First-principles data

RbCl in Pm-3m was studied in DFT (PBE), where its atomic volume equals 32.0 Å³/atom. When RbCl (Fm-3m) is measured, the volume is 35.63 Å³/atom (diffraction).